Simulation summary

G0W0 from r2SCAN, before the exciton predicts that rutile TiO2 (P42/mnm) has a calculated QP gap E_g (G₀W₀, no e–h interaction) of 3.43 eV.
r²SCAN predicts that AgIr3O8 (P2) has a magnetic moment of 0.0 μB per atom.
AMSET (r2SCAN's bands fitted to HSE06's, with spin-orbit coupling) predicts that BePo (P63mc) (temperature: 300, bands: hse06, carriers: holes, doping: 19) has a thermoelectric power from AMSET for 10¹⁹ holes/cm³ at room temperature of 155 μV K⁻¹, a p-type PF_max (AMSET, 300 K) of 11.8 μW/(cm K²), a p-type PF_max (AMSET, best axis, 300 K) of 15.2 μW/(cm K²), an AMSET peak σS² along the most favorable axis divided by σS² along the least favorable axis at equal p-type doping and 300 K of 1.1 and a figure of merit zT at room temperature and optimal hole doping, using an assumed value of κ_l of 0.22.
r2SCAN+rVV10 predicts that ordered CsBr0.5Cl2.5 (P21/m) has a K_0 of 14 GPa.
r2SCAN+rVV10, harmonic gives MgBe4Se4S (R3m) (element: Mg) a min. optical phonon freq. at Γ (DFT-r2SCAN, neg. if imag.) of 51 cm-1, a frequency of the top phonon branch at Γ at the r2SCAN level, ignoring LO-TO splitting of 607 cm-1, a min. cell-doubling phonon freq. (r2SCAN, imaginary as negative) of 24 cm-1, a largest imaginary phonon frequency (r2SCAN, given as negative, 0 if none) of 0 cm-1, a highest r2SCAN phonon frequency of 620 cm-1 and a ⟨ω_ph⟩ (r2SCAN) of 309 cm-1.
HSE06 gives Ca4CoHf5Ti5TaO28 (P1) a calculated energy gap of 4.2 eV.
HSE06 predicts that WAl2C2 (P63/mmc) has a formation energy from the elements of 0.0 eV per atom.
r2SCAN+U gives LiCuO (I4/mmm) an average volume per atom of 11 Å3/atom. As measured, LiCuO (I4/mmm) has a volume of 11.50 Å³/atom (diffraction).